At the PET-OMat-S (machine-learned potential) level, GeHf5N8 [I-4, tetragonal] shows a shear modulus (Hill average) of 31.36 GPa, a Young's modulus (Hill average) of 85.84 GPa, an elastic constant C11 of 138.8 GPa, an elastic constant C12 of 131.2 GPa, an elastic constant C13 of 66.21 GPa and an elastic constant C33 of 175.4 GPa.

At the WC level, HgGeO3 [R32, rhombohedral] (ε_biax = -1% in the (0001) plane) shows a volume of 11.7 Å³/atom.

According to SevenNet-0 (machine-learned potential), In3AlSb4 [Pmm2, orthorhombic] (ε_biax = -1.5% in the (100) plane) has a volume of 34.4 Å³/atom.

According to SevenNet-0 (machine-learned potential), AgAu2Bi [F-43m, cubic] has an elastic constant C11 of 62.19 GPa, an elastic constant C12 of 84.51 GPa and an elastic constant C44 of 1.30 GPa.

According to DFT-PBEsol, SnMo3S8 [P-6m2, hexagonal] has a density of states within about 0.4 eV of the Fermi level of 0.088 states/eV per atom.

At the DFT-PBEsol level, Sc6GaN7 [Immm, orthorhombic] (ε_biax = +1% in the (001) plane) shows a longest distance from Ga to its first shell of neighbours of 2.256 Å and a strain normal to the (001) plane of -0.464 %.

At the DFT (r2SCAN) level, K6Si2O7 [P21/c, monoclinic] (ε_biax = +3% in the (100) plane) shows a mean electron effective mass of 0.48 m_e.

At the DFT-PBEsol level, Ti4GeSi7 [C2] (-2.4% uniaxial strain along [010]) shows a density of states within about 0.4 eV of the Fermi level of 0.349 states/eV per atom, an energy relative to the unstrained cell of 8.906 meV/atom and a uniaxial stress, positive in tension of -8.654 GPa.

At the PBE+D3(BJ) level, Mo2SSe3 [P3m1, trigonal] shows a computed band gap of 0.67 eV.

According to DFT (LDA), LiZnN [P-43m, cubic] has a hole mass (harmonic mean over directions) of 0.356 m_e.

According to DFT-PBE, cubic K2PtBr6 (under +1.2% shear between [110] and [001]) has an energy relative to the unstrained cell of 0.099 meV/atom and a shear stress of 0.077 GPa.

At the DFT (r2SCAN) level, IrNiGeSi [Pmc21, orthorhombic] shows a density of states within about 0.2 eV of the Fermi level of 0.305 states/eV per atom.

According to DFT-PBE, Ni4GeSi3 [Pm, monoclinic] (ε_biax = +1.5% in the (001) plane) has a density of states within about 0.2 eV of the Fermi level of 0.270 states/eV per atom, an energy relative to the unstrained cell of 4.881 meV/atom and a mean in-plane stress, positive in tension of 3.974 GPa.

According to DFT-PBEsol, HfVTi2O8 [Cmmm, orthorhombic] has a volume of 10.7 Å³/atom.

At the DFT-PBE level, CuNi4FeS8 [F-43m] (-1% uniaxial strain along [111]) shows a computed band gap of 0.00 eV.

According to DFT (r2SCAN), FeRu [R-3m] (remark: not the ground state) has a net magnetic moment of 1.25 μB/atom.

According to DFT (LDA), Hf2SeTe3 [P3m1, trigonal] (using the W2SeTe3 cell parameters) has a density of states within about 0.2 eV of the Fermi level of 0.814 states/eV per atom.

According to WC, CoPtFe2 [P2/m, monoclinic] has a net magnetic moment of 1.85 μB/atom.

At the DFT-PBEsol level, YNbO4 [P-1, triclinic] shows a density of 5.587 g/cm³, a mean distance to the nearest neighbour of 1.981 Å, a lattice constant a of 5.256 Å, a lattice constant b of 7.421 Å, a lattice constant c of 7.558 Å and a shortest distance from Nb to another atom of 1.895 Å. Experimentally, YNbO4 (C2/c) has a density of 5.52 g/cm³.

According to DFT-PBEsol, Ta2O5 [Cmmm, orthorhombic] (ε_biax = -2.4% in the (001) plane) has a lattice constant a of 3.753 Å, a lattice constant b of 12.71 Å, a lattice constant c of 3.876 Å, a density of 7.941 g/cm³, a mean distance to the nearest neighbour of 1.905 Å and a shortest distance from Ta to its first shell of neighbours of 1.861 Å. When unstrained Ta2O5 (phase not stated) is measured, the density is 8.2 g/cm³ (printed as specific gravity).

At the PBE+D3(BJ) level, CdZnSSe [Pmm2] (at 0.5 GPa) shows a computed band gap of 0.96 eV. In experiments on Cd0.5Zn0.5S0.5Se0.5 (wurtzite, P63mc), the band gap is 2.45 eV (film, 300 K, optical transmission).

According to GFN1-xTB (tight binding), SiGe [P-6m2, hexagonal] (ε_biax = +1.6% in the (10-10) plane) has a volume of 23.5 Å³/atom.

According to DFT-PBEsol, Ge4S3Se [R-3m, rhombohedral] has a formation energy of -0.26 eV/atom.

At the DFT-PBE level, TlNbSn2 [P63mc] shows a formation energy of 0.26 eV/atom.